Calculated properties

GeSi2O6 (C2) (+1.5% biaxial strain in the (100) plane, other dimensions held) was studied in AM05 (remark: doubtful), where its hole effective mass m_h* harmonically averaged over directions equals 3.810 m0.
2H-tungsten(IV) selenide was studied in r2SCAN meta-GGA, where its hole effective mass m_h* harmonically averaged over directions equals 0.836 m0. In experiments on WSe2 (monolayer, P63/mmc), the hole mass is 0.45 m_e (monolayer, temperature dependence of Shubnikov-de Haas oscillation amplitude).
Within DFT (PBEsol), In3Al5N8 (P3m1) is found to have a hole effective mass m_h* harmonically averaged over directions of 0.594 m0.
Ruddlesden–Popper Ca3Mn2O7 (Cmc2_1) (+3% uniaxial strain along [001]) was studied in DFT (PBEsol) (remark: doubtful), where its hole effective mass m_h* harmonically averaged over directions equals 5.448 m0.
Within AM05, InGaO3 (R3c) (+3% biaxial strain in the (0001) plane, other dimensions held) (remark: doubtful) is found to have a hole effective mass m_h* harmonically averaged over directions of 1.677 m0.
Within DFT (PBEsol), HfZrTi2O8 (Pm) (+1% uniaxial strain along [001]) (remark: doubtful) is found to have a hole effective mass m_h* harmonically averaged over directions of 2.774 m0.
Within optB88-vdW, WMoSSe3 (Cm) (-2.4% biaxial strain in the (100) plane) (remark: doubtful) is found to have a hole effective mass m_h* harmonically averaged over directions of 0.990 m0.
Within DFT (PBE), Li2BiNbO6 (Amm2) (-3% uniaxial strain along [010]) (remark: doubtful: the gap is so narrow that the bands may be inverted) is found to have a hole effective mass m_h* harmonically averaged over directions of 3.759 m0.
monoclinic InSe (C2/m) was studied in PBE+D3(BJ), where its hole effective mass m_h* harmonically averaged over directions equals 0.227 m0. Experimentally, InSe (γ, R3m) has a hole mass of 0.17 m_e (along c, photoluminescence).
Within DFT (PBE), Mg4ZnO5 (R-3m) (-1.5% biaxial strain in the (10-10) plane) is found to have a hole effective mass m_h* harmonically averaged over directions of 1.294 m0, a total energy per atom referenced to zero strain of 4.767 meV per atom and an average of the two in-plane principal stresses (tension taken as positive) of -5.381 GPa.
Within r2SCAN meta-GGA, ScPb2NbO6 (Amm2) is found to have a hole effective mass m_h* harmonically averaged over directions of 0.622 m0.
Within rSCAN, Ga4Al3As7 (R3m) is found to have a hole effective mass m_h* harmonically averaged over directions of 0.172 m0.
Mg2TiGeO6 (R3) (on the lattice of Mg2SnGeO6) was studied in DFT (PBEsol) (remark: doubtful), where its hole effective mass m_h* harmonically averaged over directions equals 1.975 m0.
Au3AsSe3 (R3c) was studied in r2SCAN meta-GGA, where its hole effective mass m_h* harmonically averaged over directions equals 1.086 m0.
Sr2HfZrO6 (Pmm2) was studied in DFT (PBEsol) (remark: doubtful), where its hole effective mass m_h* harmonically averaged over directions equals 1.361 m0.
Within DFT (PBEsol), wurtzite gallium monophosphide (P6_3mc) (+2.4% uniaxial strain along [11-20], other dimensions held) is found to have a hole effective mass m_h* harmonically averaged over directions of 0.245 m0, a total energy per atom referenced to zero strain of 5.277 meV per atom and an axial stress under uniaxial loading (tensile positive) of 3.637 GPa. Experimentally, unstrained GaP (zincblende, F-43m) has a hole mass of 0.5 m_e (300 K).